{"formula": "tetragonal LiF (lithium fluoride)", "sg": "I4/mmm", "xc": "LDA", "remark": "without LO-TO splitting", "highest phonon wavenumber at q = 0 (without LO–TO splitting) [1/cm]": 490, "experiment": "LiF (Fm-3m): highest zone-centre phonon = 305.2 cm⁻¹"}
{"formula": "monoclinic C1 Hf2 N3 Ti6", "sg": "C2/m", "case": "-4.5% uniaxial strain along [100]", "xc": "PBEsol", "V/N [Å3/atom]": 12.8}
{"formula": "tetragonal Ba2 O6 Sn1 Ti1", "sg": "P4/mmm", "case": "-1.6% biaxial strain in the (100) plane", "xc": "PBE", "E_strain [meV per atom]": 7.129, "average in-plane stress (tensile positive) [GPa]": -5.071}
{"formula": "trigonal Ge1 Si1", "sg": "P3m1", "xc": "HSE06", "calculated smallest direct gap [eV]": 1.527}